First-principles data

At the r²SCAN+SOC level, CGe4Si5 (space group R3m) (+1% biaxial strain parallel to (0001)) shows a density of electronic states g(E) within roughly 0.2 eV on either side of the Fermi level of 0.058 states/eV per atom.
At the r²SCAN+rVV10 level, Hf3TiO8 (space group Pm-3m) shows an electron effective mass of 1.72 m_e.
According to MS2, CsMn2P2 (space group I4/mmm) has a density of electronic states g(E) within roughly 0.2 eV on either side of the Fermi level of 0.522 states/eV per atom, a spin polarization around the Fermi energy of -54.82 % and a largest single-site spin moment (m_max) of 2.072 Bohr magnetons. In experiments on CsMn2P2 (I4/mmm), the ordered moment is 2.94 μB (for Mn, 3.5 K, neutron powder diffraction).
At the CHGNet 0.3.0 (machine-learned potential) level, ordered Ga0.25Al0.75N (space group P-43m) (+5.4% shear, axes [001] and [110]) (remark: without LO-TO splitting) shows a highest-frequency Γ mode without LO–TO splitting of 641 cm⁻¹.
At the r2SCAN meta-GGA level, O3ScY (space group R3c) (under uniaxial strain of -2.25% in the [0001] direction, other dimensions fixed) shows an electron effective mass of 1.09 m_e.
According to DFT (PBEsol), rock-salt ZrN (space group Fm-3m) (remark: doubtful) has a mean nearest-neighbour distance of 2.277 Å and an avg. NN distance at the Zr site (6 neighbors) of 2.277 Å.
According to DFT (PBEsol), LaO8Si2Ta (space group I-4m2) has a Hill shear modulus of 71.48 GPa, a Young's modulus (Voigt–Reuss–Hill average) of 191.0 GPa, an elastic stiffness c11 of 356.3 GPa, an elastic stiffness c12 of 52.24 GPa and an elastic stiffness c13 of 128.3 GPa.
At the revPBE level, BGaNSb (space group Pmm2) (P = 3 GPa) (remark: doubtful) shows a Fermi-surface average of v_F of 7.863 10⁵ m/s.